According to HSE06@PBE, a two-dimensional crystal of InGaSe2 (No. 164) (2 ML) has a theoretical band gap E_g of 1.73 eV.
According to HSE06+D3(BJ)-ATM, the (11-20) surface of Zn2SSe (P3m1) (9.9 Å film) has a theoretical band gap E_g of 3.15 eV.
At the HSE06 hybrid DFT level, the (100) surface of Sn2SSe (Pmn21) (8.2 Å film) shows a theoretical band gap E_g of 1.50 eV.
According to WC, the (100) surface of TiTaSi2 (Immm) (5.4 Å film) has a theoretical band gap E_g of 0.00 eV.
According to HSE06@PBE, CsO (No. 71) has a theoretical band gap E_g of 3.37 eV.
According to DFT (PBE), AgBiS2(11-20) (No. 166) (film thickness 6.0 Å) has a theoretical band gap E_g of 0.00 eV. Experiment gives bulk AgBiS2 (alloy, Fm-3m) a band gap of 0.79 eV (photothermal deflection spectroscopy).
At the HSE06@PBE level, a two-dimensional crystal of WSeTe (No. 164) (1 ML) shows a theoretical band gap E_g of 1.83 eV.
At the DFT (PBEsol) level, GaAlN2(11-20) (No. 156) (film thickness 4.7 Å) shows a theoretical band gap E_g of 1.61 eV.